Simulation summary

SSe3Zr2 (Cm), 2D sheet, 1 layer by PBE+D3(BJ) → electron affinity 5.23 eV
BaHgO2 (R-3m), (11-20) face, 8.4 Å film by PBE0@PBE → calculated smallest direct gap 4.622 eV
body-centered tetragonal indium, (001) face, 13.7 Å film by DFT (PBE) → surface energy 0.36 J/m² [lab value: In (I4/mmm): mean surface energy = 0.6 J/m²]
GeNa4O8SnZn2 (P-1) by MACE-MPA-0+D3(BJ) (machine-learned potential) → volume 11.1 Å³ per atom
AlInN3Sc (Cc) by DFT (PBE) → hole mass (harmonic mean over directions) 1.067 m_e, energy of mixing from ScIn2N3 and ScAl2N3 in the Cc structure 25.03 meV/atom
Ni17Th2 (P63/mmc), neutral V_Ni (10-fold site), 38-atom cell, Th-rich by PET-OMat-S (machine-learned potential) → formation energy 1.25 eV
S3Se5Sn2Zr2 (P1) by DFT (r2SCAN) → calculated widest gap near the Fermi level 0.638 eV, calculated gap between filled and empty levels 0.638 eV
AsIrNi (P4/nmm), neutral As_Ir, 24-atom cell by DFT (PBEsol) → density of states within about 0.4 eV of the Fermi level 0.385 states/eV per atom
Hf3N5Zr2 (C2/m), O_N (site 3 of 3), 20% O by LDA (VWN) → density of states within about 0.4 eV of the Fermi level 0.332 states/eV per atom
NiP4Si3 (I-42m), neutral Ni_P, 32-atom cell by DFT (PBEsol) (remark: doubtful) → net spin moment of the cell 0.324 μB, largest spin moment on one atom 0.103 μB
GeO12Si2Sn3 (P1) by MACE-MPA-0 (machine-learned potential) → volume 16.1 Å³ per atom
MgSiO3 (C2/m) by DFT (PBE) → transverse speed of sound in a polycrystal 4.961 km/s, elastic Debye temperature 750.8 K [lab value: MgSiO3 (enstatite, Pbca): Debye temperature = 731 K (298 K, from elastic constants, from room-temperature elastic moduli); MgSiO3 (perovskite, Pnma): transverse speed of sound = 6.69 km/s (298 K, isotropic average)]
hexagonal iron germanide, (10-10) face, 5.7 Å film by DFT (PBE) → work function 4.44 eV
HfSe2SnTe2 (Pm), 2D sheet, 1 layer by rev-vdW-DF2 → cleavage energy 0.29 J/m²
MgGeN2 (magnesium germanium nitride) (P3m1), (11-20) face, 9.6 Å film by MS2 → ionization potential 4.91 eV
Ag5Co4Sn3 (P3m1) by DFT (PBEsol) → lattice constant a 4.414 Å, lattice constant c 11.09 Å, density 10.04 g/cm³, mean distance to the nearest neighbour 2.593 Å, mean distance from Co to its 8 nearest neighbours 2.682 Å
Ge7Sn (P-43m), neutral V_Sn, 32-atom cell by DFT (r2SCAN) → density of states within about 0.4 eV of the Fermi level 0.241 states/eV per atom
SiGe (P3m1), (11-20) surface, 6.0 Å film, hydrogen-capped by DFT (LDA) → ionization potential 4.86 eV
3R-tungsten disulphide, 2D sheet, 3 layers by vdW-DF → calculated band gap 1.18 eV [lab value: WS2 (R3m): optical gap = 2.12 eV (nanostructure, 1 layer, 12 K, reflection contrast)]
alpha-tungsten diphosphide, (100) face, 11.1 Å film by PW91 (remark: doubtful: it includes the strain energy of another functional's geometry) → surface energy 1.54 J/m²
HfTiO4 (I41md) by DFT (r2SCAN) (remark: doubtful: the cell and its end members may not have kept one structure) → energy of mixing from TiO2 and HfO2 in the P42/mnm structure 19.65 meV/atom
HfZrAl6 (I4mm), (100) surface, 9.9 Å film by DFT (PBEsol) → work function 4.32 eV
Pt3S2Se4 (C2/m) by PBE+D3(BJ) → lattice constant a 11.55 Å, lattice constant b 3.703 Å, lattice constant c 8.084 Å
zinc-blende GeSn by DFT (PBE) → lattice constant a 6.210 Å